optPBE-vdW gives CeAgAs₂ [P4/nmm] a density of states within about 0.2 eV of the Fermi level of 1.688 states/eV per atom, a spin polarisation near the Fermi level of 67.78 % and a largest spin moment on one atom of 0.366 μB. In the lab, CeAgAs2 (orthorhombic HfCuSi2 derivative, Pbcm) shows an ordered moment of 1 μB (powder, for Ce, neutron diffraction).
DFT-HSE06 gives the (100) CsCuF₃ surface [I4/mcm] (9.7 Å film) (remark: doubtful) a density of states within about 0.2 eV of the Fermi level of 0.174 states/eV per atom.